Calculated properties

We ran SevenNet-0 (machine-learned potential) on Al₃Mn in Pm-3m and found that its ΔHf is -0.20 eV atom⁻¹. As measured, Al3Mn (phase not stated) has a formation enthalpy of -15.3 kcal/mol, or -0.166 eV/atom (298 K). We ran PBEsol on La3ScO6 in R3 and found that its average electron effective mass is 0.79 mₑ. When In2PAs in P3m1 is calculated with PBEsol, the density ρ is 5.201 g/cc, the nearest-neighbor distance averaged over all atoms is 2.574 angstrom, the cell parameter a is 4.230 angstrom, the unit-cell edge length c is 20.74 angstrom and the ⟨dNN⟩ (In site, 4-fold coordination) is 2.591 angstrom. We ran PBE on Hg₄SSe₃ in Pm and found that its calculated Eg is 0.00 eV. We ran PBEsol on TiTaC₂ in R-3m (at the lattice parameters of ScTaC₂) and found that its average DOS within approximately ±0.2 eV of the Fermi level is 0.330 states/eV per atom and its avg. Fermi velocity vF is 6.291 10⁵ m/s. When PdPtTe2 in P-3m1 (+2.4% uniaxial strain along [1-100]) is calculated with revPBE, the average DOS within approximately ±0.2 eV of the Fermi level is 0.499 states/eV per atom. When hexagonal Na3Bi in P63/mmc is calculated with PBEsol, the density ρ is 3.776 g/cc, the nearest-neighbor distance averaged over all atoms is 3.164 angstrom, the cell parameter a is 5.414 angstrom, the unit-cell edge length c is 9.630 angstrom and the ⟨dNN⟩ (Bi site, 11-fold coordination) is 3.353 angstrom. Experimentally, it has a density of 3.7 g/cm³ (X-ray density) and a = 5.448, c = 9.655 Å (Na3As type). When SrO₂ in I4/mmm is calculated with MACE-MPA-0 (machine-learned potential) (remark: without LO-TO splitting), the highest-frequency Γ mode without LO–TO splitting is 876 1/cm. When it is measured, the highest zone-centre phonon is 865 cm⁻¹ (powder, Raman). When Ba2HfTiSe6 in P-3m1 is calculated with PBEsol, the density ρ is 6.235 g/cc, the nearest-neighbor distance averaged over all atoms is 2.760 angstrom, the cell parameter a is 7.016 angstrom, the unit-cell edge length c is 6.090 angstrom and the ⟨dNN⟩ (Ti site, 6-fold coordination) is 2.565 angstrom. When CaMg₃H₈ in Immm is calculated with MACE-MPA-0 (machine-learned potential), the volume per atom is 11.3 Å³ per atom. We ran optB88-vdW on WNb₃S₇Se in P3m1 ((0001) biaxial strain, ε = -0.5%) (remark: doubtful) and found that its average DOS within approximately ±0.4 eV of the Fermi level is 0.540 states/eV per atom. When YScN₂ in P4/mmm is calculated with PBEsol, the lowest zone-center optical phonon frequency (negative if imaginary) is -157.2 1/cm. When Zn₈S₅Se₃ in P3m1 ((0001) biaxial strain, ε = -2%) is calculated with HSE06@PBE, the calculated smallest direct gap is 2.474 eV. We ran LAK on Pd₆GeSi₂ in P-62m and found that its volume per atom is 15.3 Å³ per atom. We ran PBE+U on Ba₂NiTl₂O₆ in Aea2 and found that its volume per atom is 16.9 Å³ per atom. When WMoO₆ in P4/nmm ((110) biaxial strain, ε = -0.5%) is calculated with PBEsol, the strain energy is 0.616 meV/atom and the average in-plane normal stress (+ tensile, − compressive) is -2.001 GPa. We ran r2SCAN on TaC in P6₃/mmc and found that its average DOS within approximately ±0.2 eV of the Fermi level is 0.399 states/eV per atom and its avg. Fermi velocity vF is 6.633 10⁵ m/s. When Si2CGe in P3m1 (-2.25% uniaxial strain along [0001], other dimensions held) is calculated with CHGNet 0.3.0 (machine-learned potential) (remark: doubtful: it relaxed to a cell whose proportions differ from the given one's by over 8%), the strain energy is 5.355 meV/atom and the applied uniaxial stress (σ > 0 for tension) is -5.288 GPa. When InAlAs₂ in P3m1 is calculated with WC, the calculated smallest direct gap is 0.262 eV. When PbSiO₃ in Pm-3m is calculated with revPBE, the ΔHf is -1.60 eV atom⁻¹. Measurements on PbSiO3 (phase not stated) find a formation enthalpy of -1145.7 kJ/mol (298 K). When PbCaF₄ in R-3m is calculated with PBEsol, the C13 is 64.16 GPa, the C33 is 121.6 GPa, the C44 is 36.55 GPa, the isotropic Poisson ratio (VRH) is 0.342, the longitudinal wave velocity of the polycrystalline aggregate is 4.472 km s⁻¹ and the transverse acoustic velocity vT in polycrystalline form is 2.189 km s⁻¹. We ran PET-MAD-S 1.6 (machine-learned potential) on ScInGaN₃ in P3m1 and found that its C44 is 43.65 GPa, its isotropic Poisson ratio (VRH) is 0.325, its longitudinal wave velocity of the polycrystalline aggregate is 6.427 km s⁻¹, its transverse acoustic velocity vT in polycrystalline form is 3.275 km s⁻¹ and its elastic Debye temperature θD is 455.4 K. When laurite (RuS₂) is calculated with AM05, the calculated Eg is 0.46 eV. As measured, RuS2 (Pa-3) has a band gap of 1.4 eV (laurite, approximate value). When Ti₂SiGe in P2₁/m ((001) biaxial strain, ε = +1%) is calculated with PBEsol, the largest Si–ligand distance in the first coordination shell is 2.826 angstrom and the strain perpendicular to the (001) plane is -0.921 %.